Calculated properties

* AlGaLa2O6 [C2/m], +1% biaxial strain in the (001) plane: PBE calculated bandgap 3.9 eV
* brannerite CdO6V2, +1% biaxial strain in the (010) plane: revPBE calculated bandgap 2.2 eV
* Al2InN6Sc3 [C2/m]: AM05 calculated bandgap 0.7 eV
* Al2MgS4 [Fd-3m], +1% biaxial strain in the (001) plane, other dimensions held: r2SCAN calculated bandgap 3.0 eV [experimental value: Al2MgS4 (Pnma): optical gap 4.33 eV (at 13 K, by optical absorption, on a single crystal)]
* Pb3S5Sn2 [C2/m], +1.12% shear strain between [100] and [010]: PBEsol calculated bandgap 0.0 eV
* S2Sn, 2D sheet, +1.6% uniaxial strain along a shortest lattice vector: PBEsol calculated bandgap 1.4 eV
* AgBiP2S6, 2D sheet, on the lattice of AgP2BiSe6: HSE06+D3(BJ) (remark: doubtful: a control may not isolate what it is meant to, or may not be quite as described) calculated bandgap 3.0 eV
* K2PtSSe [Pmmm], -0.8% biaxial strain in the (001) plane: GLLB-SC calculated bandgap 2.1 eV
* Ca2CuO4Sb [P4/mmm]: PBE+D3(BJ) calculated bandgap 0.0 eV
* PbSeTe5Zn5 [P3m1]: PBE calculated bandgap 0.3 eV
* FeCoB2 [P21/m], -1.5% uniaxial strain along [010]: PBE calculated bandgap 0.0 eV
* ordered Ti0.5Hf0.5Se2 [P-3m1]: rev-vdW-DF2 calculated bandgap 0.0 eV
* KLaO2 [R-3m], +2.4% biaxial strain in the (10-10) plane: HSE06@PBE calculated bandgap 5.3 eV
* AsBiSe2Te [R3m], on the lattice of BiSbSe2Te: PBE+D3(BJ) calculated bandgap 0.3 eV
* ordered Sn0.4Si0.6C [R3m], on the lattice of Ge2Si3C5: optB88-vdW calculated bandgap 0.0 eV
* InScN2 [P3m1]: GW (G0W0 from LDA) calculated bandgap 2.3 eV
* ordered ScGa0.5Al0.5 [Cmmm], +0.8% biaxial strain in the (100) plane: PBE calculated bandgap 0.0 eV
* B1 BaSe, at 0.5 GPa: PBEsol calculated bandgap 1.9 eV [experimental value: BaSe (NaCl structure, Fm-3m) at ambient pressure: band gap 3.42 eV (2 K, indirect, X-Gamma)]
* B2MgO6Zr [R-3]: HSE06@PBE calculated bandgap 6.5 eV
* ordered Ga0.75Al0.25P [P3m1], -2% uniaxial strain along [0001]: HSE06@PBE calculated bandgap 2.1 eV
* HfSSe [P3m1], -0.75% uniaxial strain along [1-100]: LDA calculated bandgap 0.2 eV
* 14H-CSi [P3m1]: LDA calculated bandgap 1.8 eV [experimental value: CSi (phase not stated): band gap 3.2 eV]
* Ga2InPSb2 [P3m1]: revPBE calculated bandgap 0.0 eV
* CuInP2Se6 [P-31c]: optB88-vdW (remark: doubtful: the gap is so narrow that the bands may be crossed or inverted) calculated bandgap 0.1 eV
* CdGa2O4 spinel: LAK calculated bandgap 2.5 eV [experimental value: band gap 3.5 eV (powder, diffuse reflectance)]
* CLi4SrTe [R3m]: AM05 calculated bandgap 0.0 eV
* MgO2Sn [P4mm], at 2 GPa: HSE03+SOC calculated bandgap 1.7 eV
* S2W [P63/mmc], +4.5% biaxial strain in the (0001) plane: PBE calculated bandgap 0.4 eV [experimental value: unstrained S2W (P63/mmc): band gap 1.4 eV (indirect, bulk)]
* Ga3SbAs2 [P3m1]: PW91 calculated bandgap 0.0 eV
* α-quartz O2Si, -1.2% uniaxial strain along [0001]: HSE06@PBE calculated bandgap 7.6 eV [experimental value: unstrained O2Si (quartz, P3121): band gap 9.0 eV (approximate)]
* O3PbTi [Amm2]: HSE06 calculated bandgap 3.4 eV
* CrO3 [Ama2], +1.5% uniaxial strain along [001]: GW (G0W0 from PBE) (remark: doubtful: the step to a band edge, which was taken from another method's bands, may not hold here) calculated bandgap 4.0 eV [experimental value: unstrained CrO3 (Ama2): band gap 2.0 eV]